Calculated properties

Ag2BeGeTe3S (space group P1, No. 1) by r2SCANh => calculated band-gap energy 1.4 eV
Li2BaNb2O7 (space group I4/mmm) by r2SCANh => calculated band-gap energy 2.8 eV
Ti<sub>4</sub>Mo<sub>3</sub> intermetallic (space group Cm), +2% (010) biaxial strain, out-of-plane dimension fixed by HSE06 hybrid DFT => DOS near E<sub>F</sub> (about ±0.2 eV) 0.764 states/eV per atom, E<sub>strain</sub> 14.66 meV atom⁻¹, avg. in-plane stress (+ = tension) 6.897 GPa
CS<sub>2</sub> (carbon disulfide) (space group Pbcn), at 2 GPa by PET-OMat-S+D3(BJ) (machine-learned potential) => volume 22 Å³ per atom
V<sub>2</sub>WO<sub>8</sub> (vanadium tungsten oxide) (space group P1) by HSE06 hybrid DFT => calculated band-gap energy 1.6 eV
Cs<sub>2</sub>InSb (cesium indium antimonide) (space group P2<sub>1</sub>/m) by RS-DDH => calculated smallest direct gap 0.970 eV
Mn<sub>23</sub>C<sub>6</sub> (manganese carbide) (space group Fm-3m), at 6 GPa by DFT (PBEsol) (remark: doubtful) => DOS near E<sub>F</sub> (about ±0.4 eV) 1.140 states/eV per atom, spin polarisation of the electronic states near the Fermi level 5.37 %, max. atomic spin moment m<sub>s</sub> 1.487 μ_B
Rb<sub>2</sub>GeSe<sub>2</sub>O<sub>8</sub> (space group R-3m) by SevenNet-l3i5 (machine-learned potential) => volume 16 Å³ per atom
NiTe<sub>2</sub> (nickel ditelluride) (space group R-3m) by r2SCAN+D3(BJ) => volume 25 Å³ per atom [measured: NiTe2 (P-3m1): volume = 22.94 Å³/atom (diffraction)]
Ti<sub>2</sub>Fe<sub>2</sub>Ir<sub>4</sub>CoNi<sub>3</sub>Ga<sub>4</sub> (space group Fmm2) by DFT (PBEsol) => E<sub>f</sub> -0.5 eV atom⁻¹
SrYLuF<sub>8</sub> (strontium yttrium lutetium fluoride) (space group C2) by r2SCANh => calculated band-gap energy 8.8 eV
BaTiO<sub>3</sub> (barium titanate) (space group I4/m) by HSE06 hybrid DFT => calculated smallest direct gap 4.018 eV [measured: BaTiO3 (P4mm): smallest direct gap = 3.05 eV (298 K, optical absorption)]